rhombohedral Ca1 Mg1 Rh3 Sr1 in R3m, No. 160
functional: HSE06
volume: 19 Å^3/atom

trigonal Bi1 Na3 O9 Ta2 in P-3m1, No. 164
functional: MACE-MPA-0 (machine-learned potential)
volume: 13 Å^3/atom

Mg2HgZn3Te6 in P3m1
functional: r2SCAN+rVV10
effective mass of electrons: 0.10 mₑ

WMo2AlC2 in P63/mmc
functional: SevenNet-0 (machine-learned potential)
K0: 163 GPa

wurtzite gallium phosphide, at 2 GPa
functional: GFN1-xTB (tight binding)
volume: 22 Å^3/atom
observed: GaP (F-43m) at ambient pressure: volume = 20.24 Å³/atom (diffraction)

rhombohedral Bi1 Rb1 Se2 in R-3m, No. 166
functional: PBEsol
lowest zone-centre optic mode frequency (negative when imaginary): 56.23 cm⁻¹
average ε∞: 9.280
average lattice thermal conductivity at 300 K: 1.609 W m⁻¹ K⁻¹
phonon thermal conductivity perpendicular to the c-axis at 300 K: 1.776 W m⁻¹ K⁻¹
κL along the c axis at 300 K: 1.275 W m⁻¹ K⁻¹
isotropic average of the lattice thermal conductivity tensor at 300 K in the absence of isotopic disorder: 1.615 W m⁻¹ K⁻¹

cubic Au1 Ni4 Yb1 in F-43m, No. 216
functional: HSEsol
DOS within ~0.2 eV of EF: 0.488 states/eV per atom
DOS spin polarization near EF: -65.38 %
highest spin magnetic moment among all atomic sites: 0.684 μB

orthorhombic Mg2 S2 Te1 Zn1 in Cmc2_1, No. 36
functional: r2SCAN
calculated band gap: 3.2 eV

monoclinic Mn3 Ni6 Pd2 Pt1 in C2/m, No. 12
functional: HSE03
remark: doubtful: the cell isn't fully relaxed
DOS within ~0.4 eV of EF: 0.381 states/eV per atom
DOS spin polarization near EF: -37.27 %
highest spin magnetic moment among all atomic sites: 4.271 μB
ΔH_mix relative to MnPtNi2 (P4/mmm) and MnPdNi2 (P4/mmm): 4.171 meV/atom

trigonal Be1 S1 Se1 Sn1 in P3m1, No. 156
functional: PBEsol
E_f: -0.5 eV atom⁻¹

tetragonal Ge2 O8 Si1 Sn1 in P-4, No. 81
functional: TASK
calculated lowest direct band-gap energy E_dir: 5.150 eV

rhombohedral Cd1 Mg2 S4 Zn1 in R3m, No. 160
functional: PBEsol
elastic stiffness c13: 51.89 GPa
elastic stiffness c33: 150.4 GPa
elastic stiffness c44: 46.49 GPa
polycrystalline Poisson's ratio ν (Hill average): 0.275
longitudinal sound speed in the polycrystalline material: 5.850 km/s
transverse wave speed cT in a polycrystalline solid: 3.257 km/s

Ag2ZnGeS4 in Pc
functional: PBEsol
volume: 21 Å^3/atom

orthorhombic Rh2 Ti1 in Cmmm, No. 65
functional: r2SCAN
lowest zone-centre optic mode frequency (negative when imaginary): 97.71 cm⁻¹

CdI2-type VI2 in P-3m1, +3% uniaxial strain along [1-100]
functional: MACE-MPA-0+D3(BJ) (machine-learned potential)
volume: 33 Å^3/atom

tetragonal Fe1 S4 Ti4 in I4/m, No. 87
functional: PBEsol
K0: 117 GPa

Co3Pt6Ni2Pd in P-1
functional: MACE-MPA-0 (machine-learned potential)
volume: 14 Å^3/atom

GaAl2N3 in Immm, -0.8% uniaxial strain along [010]
functional: PBEsol
remark: without LO-TO splitting
highest phonon wavenumber at q = 0 (without LO–TO splitting): 643 cm⁻¹

GaS in Pnnm, +2% uniaxial strain along [100]
functional: r2SCAN
static dielectric constant κ: 10
observed: unstrained GaS (P63/mmc): static permittivity = 8.63 (average over crystal directions)

trigonal Ge9 Si7 in P3m1, No. 156
functional: GW (G₀W₀@r2SCAN)
calculated lowest direct band-gap energy E_dir: 1.031 eV

orthorhombic Ag1 Mg2 Pt1 in Pmmm, No. 47
functional: optB88-vdW
volume: 17 Å^3/atom

hexagonal Sc2 Sn1 in P6_3/mmc, No. 194
functional: LDA
DOS within ~0.2 eV of EF: 1.509 states/eV per atom

monoclinic Co1 Ru2 in C2/c, No. 15
functional: HSE06
remark: doubtful: the cell isn't fully relaxed
volume: 13 Å^3/atom

orthorhombic aluminum vanadate (AlVO4) in Cmcm, No. 63, on the lattice of ScVO4
functional: r2SCAN
mean nearest-neighbour distance: 1.751 angstrom
average nearest-neighbor distance at the 6-coordinate Al site: 2.035 angstrom

tetragonal Ca2 Cd1 Sr1 in P4mm, No. 99
functional: PBEsol
resistivity ρ at 300 K: 25 μΩ-cm

trigonal Al3 Cu2 in P-3m1, No. 164
functional: PBEsol
DOS within ~0.2 eV of EF: 0.263 states/eV per atom
arithmetic mean of the Voigt and Reuss shear moduli: 49.91 GPa
modulus of elasticity (Hill average): 130.3 GPa
elastic stiffness c11: 186.9 GPa
elastic stiffness c12: 87.88 GPa
elastic stiffness c13: 56.54 GPa

trigonal Ca1 Cu2 Se2 in P-3m1, No. 164
functional: LDA
E_f: -0.9 eV atom⁻¹

tetragonal Nb3 Ta4 in I4/mmm, No. 139
functional: LDA
remark: doubtful: it includes the strain energy of another functional's geometry
E_f: 0.0 eV atom⁻¹

tetragonal Be4 Cs1 P3 in P4/mmm, No. 123, +2% uniaxial strain along [100], other dimensions held
functional: r2SCAN
remark: doubtful
average ε∞: 7.321
orientationally averaged refractive index in the long-wavelength limit: 2.706

monoclinic Cd1 Ga1 Sb1 Te1 in Cm, No. 8
functional: MVS
calculated band gap: 1.4 eV

orthorhombic zirconium monogermanide (ZrGe) in Cmcm, No. 63
functional: r2SCAN
lowest zone-centre optic mode frequency (negative when imaginary): 103.3 cm⁻¹

triclinic Cd2 N2 S5 Se1 in P1, No. 1
functional: r2SCAN+D3(BJ)
volume: 19 Å^3/atom